First-principles data

Compound & Symmetry & System & Theory & Remark & Atomic volume [Å³ per atom] & expt. \\
\hline
tetragonal RbK₄CuO₂Se & P4/mmm & - & r²SCAN & - & 28 & - \\
trigonal KAgSnF₆ & P312 & - & GGA-PBEsol & - & 18 & - \\
triclinic NbW₄Mo & P-1 & - & SevenNet-l3i5 (machine-learned potential) & - & 16 & - \\
triclinic CsTlCu₂BrCl₃ & P1 & - & PET-OMAD-S (machine-learned potential) & - & 31 & - \\
tetragonal MnFePtNi₃ & P4mm & - & GGA-PBEsol & - & 12 & - \\
trigonal RbLaHgBr₆ & P312 & under an applied pressure of 1 GPa & r²SCAN & - & 37 & - \\
tetragonal MgBe₂ZnS₄ & P-42m & (001)-plane biaxial strain: -1% & HSE & - & 17 & - \\
rhombohedral Zr₂Ir₃Cd₂ & R-3m & +2.4% strain applied along the [1-100] axis & GGA-PBEsol & - & 19 & - \\
cubic Sr₆ZrO₈ & Fm-3m & - & SCAN+rVV10 & - & 17 & - \\
tetragonal ZnCdGeSe₄ & I-4 & - & GGA-PBEsol & - & 26 & - \\
orthorhombic TiSi₃C₄ & Pmm2 & (001)-plane biaxial strain: -0.5% & DFT-LDA & - & 11 & - \\
tetragonal CuNiSn & P4₂/mmc & - & r²SCAN & - & 16 & - \\
CoPt3O6 & Cmmm & at 8 GPa & MS1 & not the ground state & 11 & - \\
orthorhombic ScPt & Cmcm & - & HSE & - & 19 & ScPt (Pm-3m): volume = 17.45 Å³/atom (diffraction) \\
Re3Se4Te2 & P-3m1 & - & r²SCAN+rVV10 & - & 22 & - \\
orthorhombic H₅NCl₂ & Imm2 & under an applied pressure of 8 GPa & DFT-LDA & - & 10 & - \\